DFT results

We ran r²SCAN on Ca2RuIr3Ga4 (P-4m2) and found that its ħω_p (intraband, unscreened) is 3.70 eV, its unscreened plasma energy (minimum over polarisation directions) is 2.01 eV, its lowest plasmon excitation energy is 13.78 eV, its localized surface plasmon resonance quality factor −ε_1/ε_2 at 633 nm is 0.33, its absorptance averaged over the solar spectrum in the opaque limit is 37 % and its T_vis of a 10 nm film is 23 %.
When MgO2 (Pa-3) is calculated with GW (G0W0 from r2SCAN), the calculated minimum vertical gap between the valence and conduction bands is 8.29 eV, the quasiparticle renormalization factor Z at the VBM is 0.80 and the QP weight at the CBM is 0.82. As measured, MgO2 (Pa-3) has an optical gap of 4.41 eV (nanostructure, UV-Vis absorption).
When Sr2CuRh3O8 (Cm) is calculated with r²SCAN, the calculated derivative of the smallest direct gap with respect to ln V is -0.78 eV, the relative change in magnetic moment per unit volumetric strain, (dM/M)/(dV/V) is -0.42 and the bulk modulus is 88.2 GPa.
We ran r²SCAN on Ca3Mg9Ag2 (Immm) and found that its ΔE_f is -0.07 eV/atom.
We ran r²SCAN on MgMnGe (P4/nmm, no. 129) and found that its mean net atomic charge of Mg from Bader analysis is 1.58 e, its mean net atomic charge of Mn from Bader analysis is 0.28 e and its mean net atomic charge of Ge from Bader analysis is -1.86 e.
We ran r²SCAN on SrPd4Sn6 (I-42m, no. 121) and found that its DOS(E_F) is 0.45 per eV per atom.
When C11H6AgNO4 (P-1) is calculated with r2SCAN+rVV10, the ΔE_f is -0.30 eV/atom.
We ran r2SCAN+rVV10 on Ra2Ca2Sb2O (I4/mmm, no. 139) and found that its calculated minimum vertical gap between the valence and conduction bands is 0.75 eV and its calculated band gap in the presence of spin-orbit coupling is 0.49 eV.
We ran r²SCAN on BiCu2S3 (Fdd2, no. 43) (remark: metallic, and in good metals electrons carry most of the heat) and found that its bulk-to-shear modulus ratio is 4.62, its longitudinal acoustic velocity is 3.57 km/s, its v_t is 1.46 km/s, its average sound velocity is 1.65 km/s, its Debye temp. is 179 K and its minimal lattice thermal conductivity (k_min) is 0.48 W/m·K.
We ran r²SCAN on Ta2Ru6B (Fm-3m, no. 225) and found that its DOS(E_F) is 0.63 per eV per atom.
When SrLa2SnO (P4/mmm, no. 123) is calculated with r2SCAN+rVV10, the magnitude of e²qQ/h at the La site is 67.1 MHz, the maximum lanthanum nuclear quadrupole resonance (NQR) frequency is 14.2 MHz, the oxygen electric field gradient (V_zz) is 1.28 ×10²¹ V/m², the asymmetry parameter of the electric field gradient at O is 0.00, the magnitude of e²qQ/h at the O site is 0.795 MHz and the maximum oxygen nuclear quadrupole resonance (NQR) frequency is 0.239 MHz.
We ran HSE on CoCrCl6 (C2, no. 5) and found that its calculated minimum vertical gap between the valence and conduction bands is 3.35 eV.